Calculated properties

formula; space group; system; method; remark; result; measured
FeSi-type PtAl; -; [110] axis strained uniaxially by +1%; r²SCAN; -; "mass per unit volume 12.66 g/cm^3; average nearest-neighbour interatomic distance 2.598 Å; shortest Pt–X distance (X in the first shell) 2.595 Å; distance from platinum to the furthest atom in its first coordination sphere 2.639 Å; average strain perpendicular to the loading direction -0.316 %"; unstrained PtAl (P213): density 12.8 g/cm³ (X-ray)
AlSbSe; P21/m; -; r2SCAN+D3(BJ); -; "mass per unit volume 4.304 g/cm^3; average nearest-neighbour interatomic distance 2.512 Å; unit cell dimension a 6.260 Å; cell parameter along the b axis 3.911 Å; c-axis length 7.432 Å; lattice parameter β (conventional cell) 105.1 degrees"; -
Mg3Y3AuSi2; P-62m; -; GGA-PBEsol; -; "mass per unit volume 5.184 g/cm^3; average nearest-neighbour interatomic distance 2.844 Å; unit cell dimension a 7.181 Å; c-axis length 4.252 Å; ⟨d_NN⟩ (Au site, 9-fold coordination) 2.845 Å"; -
GeSb2S4; R-3m; -; r2SCAN+rVV10; -; "mass per unit volume 4.687 g/cm^3; average nearest-neighbour interatomic distance 2.523 Å; unit cell dimension a 3.452 Å; c-axis length 45.77 Å; minimum Ge–neighbor distance d_min 2.420 Å"; -
Y2Ag2Cd3; C2/m; -; r²SCAN; -; "mass per unit volume 7.655 g/cm^3; average nearest-neighbour interatomic distance 2.883 Å; unit cell dimension a 10.03 Å; cell parameter along the b axis 4.627 Å; c-axis length 7.283 Å; lattice parameter β (conventional cell) 110.3 degrees"; -
ScRh2CuB; P4/mmm; -; GGA-PBEsol; -; "mass per unit volume 8.159 g/cm^3; average nearest-neighbour interatomic distance 2.178 Å; unit cell dimension a 4.089 Å; c-axis length 3.957 Å; ⟨d_NN⟩ (Cu site, 2-fold coordination) 1.978 Å"; -
MnFeIr2Co2In2; P-4m2; -; r²SCAN; -; "mass per unit volume 11.99 g/cm^3; average nearest-neighbour interatomic distance 2.655 Å; unit cell dimension a 4.353 Å; c-axis length 6.158 Å; ⟨d_NN⟩ (In site, 8-fold coordination) 2.666 Å"; -
Sr2ZrO2Se2; I4/mmm; -; HSE; -; "mass per unit volume 5.275 g/cm^3; average nearest-neighbour interatomic distance 2.522 Å; unit cell dimension a 4.233 Å; c-axis length 16.04 Å; mean first-shell distance at the Se site 2.707 Å"; -
alpha-BeI2; Ibam; -; r2SCAN+D3(BJ); -; "mass per unit volume 4.220 g/cm^3; average nearest-neighbour interatomic distance 2.421 Å; unit cell dimension a 6.028 Å; cell parameter along the b axis 11.39 Å; c-axis length 6.026 Å; ⟨d_NN⟩ (I site, 2-fold coordination) 2.421 Å"; density 4.325 g/cm³ (orthorhombic, 298 K), a = 6.025, b = 11.316, c = 6.035 Å (diffraction, on the paper's own axes)
Ir2MnZn5; I4/mmm; -; GGA-PBEsol; -; "mass per unit volume 11.87 g/cm^3; average nearest-neighbour interatomic distance 2.656 Å; unit cell dimension a 5.313 Å; c-axis length 7.593 Å; ⟨d_NN⟩ (Mn site, 12-fold coordination) 2.666 Å"; -
IrTe6Cl3; R-3c; -; r2SCAN+rVV10; -; "mass per unit volume 6.053 g/cm^3; average nearest-neighbour interatomic distance 2.714 Å; unit cell dimension a 14.41 Å; c-axis length 9.734 Å; ⟨d_NN⟩ (Cl site, 2-fold coordination) 2.810 Å"; -
cubic BaPbO3; Pm-3m; -; GGA-PBEsol; -; "mass per unit volume 8.297 g/cm^3; average nearest-neighbour interatomic distance 2.319 Å; unit cell dimension a 4.283 Å; ⟨d_NN⟩ (Pb site, 6-fold coordination) 2.141 Å"; density 8.3 g/cm³ (perovskite), a = 4.273 Å (cubic perovskite)
Rb2AgLuF6; Fm-3m; -; HSE; -; "mass per unit volume 4.943 g/cm^3; average nearest-neighbour interatomic distance 2.383 Å; unit cell dimension a 9.138 Å; ⟨d_NN⟩ (Lu site, 6-fold coordination) 2.132 Å"; -
WO2; I41/a; -; r²SCAN; -; "mass per unit volume 10.76 g/cm^3; average nearest-neighbour interatomic distance 1.977 Å; c-axis length 5.535 Å; ⟨d_NN⟩ (W site, 6-fold coordination) 2.023 Å"; WO2 (monoclinic, P21/c): density 10.82 g/cm³ (X-ray density)
TbPtAs; F-43m; -; GGA-PBEsol; -; "mass per unit volume 11.16 g/cm^3; average nearest-neighbour interatomic distance 2.747 Å; unit cell dimension a 6.343 Å; ⟨d_NN⟩ (As site, 4-fold coordination) 2.747 Å"; -
Sr2IrAl2; C2/m; -; r²SCAN; -; "mass per unit volume 5.253 g/cm^3; average nearest-neighbour interatomic distance 2.812 Å; unit cell dimension a 12.08 Å; cell parameter along the b axis 4.313 Å; c-axis length 11.46 Å; lattice parameter β (conventional cell) 116.9 degrees"; -
Cs2KRbS6; Cm; -; r²SCAN; -; "mass per unit volume 3.035 g/cm^3; average nearest-neighbour interatomic distance 2.590 Å; unit cell dimension a 10.32 Å; cell parameter along the b axis 7.791 Å; c-axis length 7.928 Å; lattice parameter β (conventional cell) 90.42 degrees"; -
Ba2AgAuIn; Pmmn; -; r²SCAN; -; "mass per unit volume 7.404 g/cm^3; average nearest-neighbour interatomic distance 3.143 Å; unit cell dimension a 4.833 Å; cell parameter along the b axis 9.860 Å; c-axis length 6.536 Å"; -
Sc3CoPt2; P4/mmm; -; GGA-PBEsol; -; "mass per unit volume 9.809 g/cm^3; average nearest-neighbour interatomic distance 2.762 Å; unit cell dimension a 3.222 Å; c-axis length 9.521 Å; ⟨d_NN⟩ (Pt site, 14-fold coordination) 2.978 Å"; -
CrAu3; Pm-3m; +2% (001) biaxial strain; GGA-PBEsol; -; "mass per unit volume 16.04 g/cm^3; average nearest-neighbour interatomic distance 2.843 Å; shortest Cr–X distance (X in the first shell) 2.843 Å; distance from chromium to the furthest atom in its first coordination sphere 2.915 Å; perpendicular strain ε_⊥ along the (001) normal -3.086 %"; -
SrRhO6Cl; P312; -; HSE; doubtful: two programs disagree under PBEsol; "mass per unit volume 4.833 g/cm^3; average nearest-neighbour interatomic distance 1.802 Å; unit cell dimension a 4.905 Å; ⟨d_NN⟩ (Cl site, 6-fold coordination) 1.677 Å"; -
MoCoFe2; P4/mmm; -; GGA-PBEsol; -; "mass per unit volume 9.818 g/cm^3; average nearest-neighbour interatomic distance 2.516 Å; unit cell dimension a 3.562 Å; c-axis length 3.554 Å; ⟨d_NN⟩ (Fe site, 12-fold coordination) 2.517 Å"; -
PbZnTe2; Amm2; -; r2SCAN+rVV10; -; "mass per unit volume 7.371 g/cm^3; average nearest-neighbour interatomic distance 2.840 Å; unit cell dimension a 4.030 Å; cell parameter along the b axis 4.042 Å; c-axis length 14.60 Å; ⟨d_NN⟩ (Zn site, 5-fold coordination) 2.864 Å"; -
Cu6Sn; R-3m; -; r²SCAN; -; "mass per unit volume 9.144 g/cm^3; average nearest-neighbour interatomic distance 2.458 Å; unit cell dimension a 4.159 Å; c-axis length 18.18 Å; ⟨d_NN⟩ (Sn site, 14-fold coordination) 2.779 Å"; -